Crystal & Space group & Case & Method & Volume [Å^3/atom] & experiment \\
\hline
orthorhombic B$_{4}$Hf$_{3}$ & Immm, No. 71 & - & r2SCAN & 11.6 & - \\
triclinic Mg$_{3}$O$_{12}$V$_{4}$Y & P1, No. 1 & - & r2SCAN & 9.9 & - \\
LaSc2Te4 & Cmcm & - & r2SCAN+rVV10 & 29.9 & - \\
tetragonal AsIn$_{4}$P$_{3}$ & I$\bar{4}$2m, No. 121 & - & HSE06 & 26.4 & - \\
La3Cu4Ge4 & Immm & - & r2SCAN & 20.2 & - \\
tetragonal EuMoO$_{4}$ & I4$_{1}$/a, No. 88 & - & r2SCAN+U & 13.7 & - \\
orthorhombic K$_{2}$MgTe$_{2}$ & Ibam, No. 72 & - & r2SCAN+rVV10 & 36.9 & - \\
monoclinic CTiZr & C2/m, No. 12 & - & r2SCAN & 15.2 & - \\
orthorhombic S$_{2}$Sc$_{3}$Se$_{2}$ & Cmmm, No. 65 & - & r2SCAN & 21.1 & - \\
monoclinic O$_{7}$Si$_{2}$Y$_{2}$ & P2$_{1}$/c, No. 14 & - & r2SCAN & 13.0 & O7Si2Y2 (C2/m): volume = 12.91 Å³/atom (100 K, diffraction) \\
PbSbO2Cl & Cmcm & - & r2SCAN+rVV10 & 18.6 & volume = 18.69 Å³/atom (diffraction) \\
cubic GaLiMgPd & F$\bar{4}$3m, No. 216 & - & r2SCAN & 15.0 & - \\
tetragonal BeO$_{7}$Si$_{2}$Sr$_{2}$ & P$\bar{4}$2$_{1}$m, No. 113 & - & r2SCAN & 12.5 & - \\
CuAu-ordered AlAs$_{2}$Ga & P$\bar{4}$m2, No. 115 & - & HSE06+D3 & 22.1 & - \\
monoclinic O$_{16}$P$_{5}$V$_{2}$ & P2/c, No. 13 & - & r2SCAN & 13.8 & - \\
orthorhombic Ge$_{2}$NiRh$_{4}$ & Pnma, No. 62 & - & r2SCAN & 13.4 & - \\
hexagonal Ge$_{2}$KNi$_{3}$ & P6$_{3}$/mmc, No. 194 & - & r2SCAN & 17.8 & - \\
CuScS2 & P3m1 & - & r2SCAN+rVV10 & 17.9 & volume = 18.40 Å³/atom (diffraction) \\
Ti12Al12Si12H & Amm2 & no spin & r2SCAN & 14.5 & - \\
tetragonal Au$_{4}$Pt$_{5}$ & I4/mmm, No. 139 & - & r2SCAN+rVV10 & 16.0 & - \\
monoclinic CdCu$_{2}$GeSeTe$_{3}$ & Cm, No. 8 & - & HSE06 & 27.4 & - \\
MnV2O5 & Cmcm & - & r2SCAN+rVV10 & 12.9 & - \\
tetragonal Al$_{2}$CTe & I$\bar{4}$2d, No. 122 & - & r2SCAN+rVV10 & 18.6 & - \\
fergusonite YNbO4 & C2/c & - & r2SCANh & 12.2 & volume = 12.36 Å³/atom (diffraction) \\
orthorhombic K$_{2}$NiP$_{2}$ & Cmcm, No. 63 & - & r2SCANh & 24.4 & volume = 24.76 Å³/atom (diffraction) \\
TaFeIr2 & P4/mmm & - & r2SCAN & 14.4 & - \\
La5Ni2Al3 & Cmcm & - & r2SCAN & 25.6 & - \\
monoclinic Ga$_{3}$NiZr$_{2}$ & Cm, No. 8 & - & r2SCAN & 16.6 & - \\
Cu3TaTe2Se2 & Cmm2 & - & HSE06+D3 & 23.1 & - \\
cubic F$_{6}$MgZr & - & - & r2SCAN & 15.9 & - \\
tetragonal Fe$_{2}$Ge$_{2}$Nd & I4/mmm, No. 139 & - & r2SCAN & 17.6 & - \\
monoclinic Ag$_{2}$HgSSnTe$_{3}$ & Cm, No. 8 & - & r2SCAN+rVV10 & 30.7 & - \\